Calculated properties

WC predicts that a (100)-oriented surface of ordered TiSi0.5Ge0.5 (C2/m, #12) (6.6 Å film) has a density of states N(E) averaged over approximately E_F ± 0.2 eV of 0.673 states/eV per atom.
PBEsol predicts that bismuth replacing tin (Bi_Sn) in zincblende SnC (1 in 16) (remark: doubtful: the moment doesn't fit the electron count, so bands are partly filled on this k-mesh) has a net spin magnetic moment per cell of 0.704 Bohr magnetons and a largest on-site spin moment of 0.064 Bohr magnetons.
PBE gives Ag2Na3Cl5 (R-3m, #166) a lowest optical phonon frequency at Γ (imaginary shown as negative) of 24.78 1/cm.
mBJ predicts that gold replacing magnesium (Au_Mg) (6-fold site) in Sn3Mg2O8 (P63mc, #186) (1 in 4) has a net spin magnetic moment per cell of 1 Bohr magnetons and a largest on-site spin moment of 0.602 Bohr magnetons.
PBEsol gives a neutral N vacancy in rock-salt HfN (Fm-3m) (32-atom cell, Hf-rich) an energy of formation of -0.38 eV.
LDA gives a thin (001)-oriented layer of CoRh (about 8 Å thick ({10-11} on the underlying hexagonal axes)) a density of states N(E) averaged over approximately E_F ± 0.2 eV of 1.650 states/eV per atom, a spin polarisation near the Fermi level of -18.73 % and a largest on-site spin moment of 1.764 Bohr magnetons.
PBE+D3(BJ) predicts that germanium replacing phosphorus (Ge_P) (next to 3 Al and 1 Ga) in ordered Ga0.5Al0.5P (R3m, #160) (under -2.4% of biaxial strain in the (0001) plane ({111} on the underlying cubic axes), 1 in 16) (remark: doubtful: the moment doesn't fit the electron count, so bands are partly filled on this k-mesh) has a net spin magnetic moment per cell of 0.556 Bohr magnetons and a largest on-site spin moment of 0.240 Bohr magnetons.
PBE predicts that neutral tin on the phosphorus site (Sn_P) in SnP3 (R-3m, #166) (32-atom cell) has a density of states N(E) averaged over approximately E_F ± 0.4 eV of 0.219 states/eV per atom.
LDA gives the (100) surface of Na4ZrCO6 (C2) (4.7 Å film) a valence band maximum below the vacuum level of 4.32 eV.
PBEsol gives the (001) surface of FeGa3 (P42/mnm) (13.0 Å film) a largest on-site spin moment of 1.173 Bohr magnetons.
PET-OMat-S (machine-learned potential) predicts that RhAuPb4 (I422) has a VRH shear modulus G of 15.54 GPa, an E_VRH of 43.00 GPa, a C11 of 81.53 GPa, a C12 of 55.16 GPa, a C13 of 46.92 GPa and a C33 of 91.08 GPa.
RPBE gives a thin (11-20)-oriented layer of TiWC2 (about 8 Å thick ({110} on the underlying cubic axes), with Hf for the outermost Ti) a WF of 3.83 eV.
PBE predicts that PbLiOI (C2/m, #12) has a lattice parameter a of 14.46 Å, a b of 4.096 Å and a lattice parameter c of 8.592 Å.
PBEsol predicts that a neutral oxygen-site vacancy (V_O) (site 4 of 5) in In2GeSiO7 (Cm, #8) (33-atom cell, from the pure elements) has an energy of formation of 5.24 eV.
PET-MAD-S 1.6 (machine-learned potential) predicts that a (100)-oriented surface of TaPO5 (P4/nmm, #129) (12.9 Å film) has a specific surface energy of 1.43 J/m^2.
PBE predicts that TaSc2LuO7 (C2221, #20) (remark: doubtful: it includes the strain energy of another functional's geometry) has an alloy formation enthalpy from the C2221 parent compounds Lu3TaO7 and Sc3TaO7 of -24.16 meV atom⁻¹.
MACE-MPA-0 (machine-learned potential) predicts that PdPtSi2 (Pmc21, #26) has an E_form of -0.62 eV per atom.
optB88-vdW predicts that TiTaGe2Si2 (F222) has a cell volume per atom of 15.8 Å3/atom.
optB88-vdW predicts that the (001) surface of TiO2 (Pnma) (13.5 Å film) (remark: doubtful: it includes the strain energy of another functional's geometry) has a specific surface energy of 0.82 J/m^2. Experimentally, TiO2 (rutile, P42/mnm) has a mean surface energy of 2.2 J/m² (surface enthalpy).
PET-OMAD-S+D3(BJ) (machine-learned potential) gives GeS2 (P42/nmc, #137) a cell volume per atom of 20.5 Å3/atom. Experiment gives GeS2 (I-42d) a volume of 22.88 Å³/atom (diffraction).
PBEsol gives a sheet of W2S3Se (Cm) (3 layers) (remark: doubtful) a conduction band minimum below the vacuum level of 4.74 eV.
PBEsol gives the (001) surface of RhSn (P213) (10.2 Å film) a density of states N(E) averaged over approximately E_F ± 0.2 eV of 0.523 states/eV per atom.
HSE06@PBE gives a freestanding sheet of ordered In0.5Ga0.5Se (P-3m1, #164) (2 layers) a theoretical E_g^dir of 1.828 eV.
AM05 predicts that a (100)-oriented surface of SnAlY2Ge2 (C2/m, #12) (10.4 Å film) has a WF of 2.65 eV.
HSE06@PBE predicts that ordered In0.5Ga1.5O3 (R3, #146) has a theoretical VBM–CBM gap of 3.77 eV. Measurements on In0.5Ga1.5O3 (alloy) find a band gap of 4.55 eV (PLD film).
PBEsol predicts that a neutral H interstitial in InAlAsSb (R3m) (28-atom cell) has a density of states N(E) averaged over approximately E_F ± 0.4 eV of 0.397 states/eV per atom.
r2SCAN+D4 gives a freestanding sheet of Sb2SeTe2 (R3m, #160) (1 layer) (remark: doubtful: it includes the strain energy of another functional's geometry) an E_form of -0.11 eV per atom.
PBEsol+D3(BJ) predicts that a thin (110)-oriented layer of ZnSe (about 8 Å thick, with Te for the outermost Se) has a valence band maximum below the vacuum level of 5.02 eV.
PBE+D3(BJ) predicts that a freestanding sheet of MoTaS4 (Cm, #8) (1 layer) has a WF of 5.89 eV.
HSE06 predicts that a (11-20)-oriented surface of Al2NP (P3m1, #156) (5.2 Å film) has a theoretical VBM–CBM gap of 2.31 eV.
PBEsol gives TaSiC2 (P63mc) a density of states N(E) averaged over approximately E_F ± 0.2 eV of 0.344 states/eV per atom, a VRH shear modulus G of 101.0 GPa, an E_VRH of 260.7 GPa, a C11 of 393.0 GPa, a C12 of 122.2 GPa and a C13 of 124.3 GPa.
PBEsol predicts that YSc2AlN4 (Cm) has a minimum nearest-neighbour distance of 2.047 Å.